Computed values

With DFT-LDA, we obtain for TiSiO4 [P63mc] a computed min. direct gap of 4.034 eV.

With RPBE, we obtain for MnGeO4 [Cmmm] (remark: not the ground state; doubtful: it includes the strain energy of another functional's geometry) a formation energy of -1.36 eV per atom.

With PBE+U, we obtain for K3Gd3AlAs4 [P63mc, no. 186] a largest on-site spin moment of 7.150 μ_B.

Calculations on HfZr2Ti2N5 [R-3m] (+1% uniaxial strain along [0001]) with PET-OMAD-S (machine-learned potential) yield an atomic volume of 10.8 A^3/atom.

With r2SCAN meta-GGA, we obtain for ordered TiSe0.5Te1.5 [P3m1, no. 156] (remark: doubtful: it includes the strain energy of another functional's geometry) a formation energy of -0.82 eV per atom.

With r2SCAN meta-GGA, we obtain for TiHf2SiO8 [Pm] a ρ of 7.224 g/cm^3, a mean nearest-neighbour (NN) spacing of 1.919 Å, a unit-cell edge length a of 4.576 Å, a unit-cell edge length b of 3.046 Å, a c lattice constant of 9.252 Å and an interaxial angle β in the conventional cell of 91.04 deg.

Calculations on HfW2TiO8 [Cmmm, no. 65] with r2SCAN meta-GGA yield a unit-cell edge length a of 6.688 Å, a unit-cell edge length b of 6.903 Å, a c lattice constant of 5.902 Å, a ρ of 8.800 g/cm^3, a mean nearest-neighbour (NN) spacing of 1.992 Å and a shortest center-to-vertex distance in the Hf coordination polyhedron of 2.047 Å.

Calculations on Ge2O3H2 [R-3, no. 148] ([11-20]–[1-100] shear strain: +0.75%) with r2SCAN+D3(BJ) yield an orientationally averaged effective hole mass (harmonic average) of 2.463 m_0, a total energy per atom referenced to zero strain of 0.029 meV/atom and a tangential stress of 0.055 GPa.

Calculations on TaSnS2Se2 [P3m1, no. 156] (biaxial ε_∥ = -2.4%, (0001) plane) with optB88-vdW yield a DOS near E_F (about ±0.2 eV) of 0.346 states/eV per atom and an avg. in-plane stress (+ = tension) of -4.006 GPa.

Calculations on SnHfO3 [Pm-3m, no. 221] with GGA-PBE yield a conduction-band effective mass of 0.25 m_0.

Calculations on TaSbO5 [I4mm, no. 107] with DFT-LDA yield a computed VBM–CBM gap of 1.56 eV.

Calculations on a free-standing 2D crystal of NbSnS4 (uniaxial strain of +1.5% in the sheet plane, transverse to the shortest primitive vector, no Poisson relaxation) with DFT-LDA yield a DOS near E_F (about ±0.2 eV) of 0.446 states/eV per atom, a total energy per atom referenced to zero strain of 1.859 meV/atom and a uniaxial stress as force per unit width (positive for tension) of 1.084 N/m.

With GGA-PBEsol, we obtain for Pb5HgS6 [P-6m2, no. 187] an atomic volume of 30.2 A^3/atom.

With GFN1-xTB (tight binding), we obtain for 4H hexagonal elemental silver a bulk modulus of 112 GPa. When Ag (fcc, Fm-3m) is measured, the bulk modulus is 103.6 GPa (298 K).

Calculations on lanthanum orthoferrite [R-3c, no. 167] with GGA-PBEsol yield a ρ of 7.204 g/cm^3, a mean nearest-neighbour (NN) spacing of 2.035 Å, a unit-cell edge length a of 5.442 Å, a c lattice constant of 13.09 Å and an avg. NN distance at the La site (6 neighbors) of 2.576 Å. In experiments on LaFeO3 (perovskite, Pnma), the density is 6.631 g/cm³ (from unit-cell volume).

Calculations on ZnHgSSe [P3m1] (at 1 GPa) with HSE06@PBE yield a computed min. direct gap of 1.230 eV.

Calculations on AlB5As6 [P-62m] with PBE+D3 yield a formation energy of 0.46 eV per atom.

Calculations on ordered Ge0.9Sn0.1 [R3m, no. 160] with GGA-PBE yield an atomic volume of 25.3 A^3/atom.

With r2SCAN meta-GGA, we obtain for TaNb2W3C5 [Cm] (-1% biaxial strain in the (010) plane) an atomic volume of 11.5 A^3/atom.

With GGA-PBEsol, we obtain for w-boron nitride [P63mc, no. 186] (+0.5% uniaxial strain parallel to [0001]) a lowest zone-center optical phonon frequency (negative if imaginary) of 468.0 cm^-1 and a ⟨ε_∞⟩ of 4.642. Measurements on unstrained BN (zincblende, F-43m) find an electronic permittivity of 4.5.

Calculations on ordered Ge0.125Si0.875 [R3, no. 146] with PET-OMAD-S (machine-learned potential) yield an atomic volume of 18.3 A^3/atom.

Calculations on Ti5SiC6 [P31m] with MACE-MPA-0 (machine-learned potential) yield a modulus of rigidity (Hill average) of 82.76 GPa, an aggregate Young's modulus Y (VRH) of 214.4 GPa, an elastic stiffness c11 of 283.8 GPa, an elastic stiffness c12 of 191.5 GPa, an elastic stiffness c13 of 83.26 GPa and an elastic stiffness c33 of 300.3 GPa.

With GGA-PBEsol, we obtain for sinoite (disilicon dinitride oxide) (biaxial ε_∥ = +1%, (001) plane) an atomic volume of 12.2 A^3/atom. When unstrained Si2N2O (Cmc21) is measured, the volume is 11.70 Å³/atom (diffraction).

With r2SCAN meta-GGA, we obtain for Cs4CrO4 [C2/c, no. 15] a largest on-site spin moment of 1.850 μ_B.

Calculations on NiPdGeSi [Pm, no. 6] (lattice parameters set to PtPdGeSi values) with DFT-LDA yield a DOS near E_F (about ±0.2 eV) of 0.302 states/eV per atom.

Calculations on MnFe2CoB2 [Cm] (-0.8% biaxial strain in the (001) plane) with GGA-PBE yield a DOS near E_F (about ±0.2 eV) of 0.721 states/eV per atom, a spin polarization ratio near the Fermi energy of -8.47 %, a largest on-site spin moment of 1.853 μ_B, a total energy per atom referenced to zero strain of 1.707 meV/atom and an avg. in-plane stress (+ = tension) of -4.032 GPa.

Calculations on Fe3Co3Ni4 [P4mm, no. 99] (-2% uniaxial strain parallel to [001]) with SevenNet-0 (machine-learned potential) yield a total energy per atom referenced to zero strain of 1.466 meV/atom and a uniaxial stress (tension positive) of -2.041 GPa.

Calculations on ordered Hf0.5Ti0.5O2 [I-4m2, no. 119] (biaxial ε_∥ = +1.5%, (110) plane) with RPBE yield a total energy per atom referenced to zero strain of 3.333 meV/atom and an avg. in-plane stress (+ = tension) of 2.672 GPa.

Calculations on Ga3PAs2 [Imm2, no. 44] with GGA-PBE yield a lowest zone-center optical phonon frequency (negative if imaginary) of 67.64 cm^-1.

With WC, we obtain for a free-standing 2D crystal of bismuth trichloride an E_vac − E_VBM of 7.69 eV.

With WC, we obtain for RuNiPt2 [P4/mmm, no. 123] (lattice parameters set to RuNiCu2 values) a magnetic moment of 0.00 μ_B/atom.

Calculations on Mn2Pd3Ni3 [P4mm, no. 99] with GGA-PBEsol yield a DOS near E_F (about ±0.2 eV) of 0.994 states/eV per atom, a spin polarization ratio near the Fermi energy of -8.50 % and a largest on-site spin moment of 3.532 μ_B.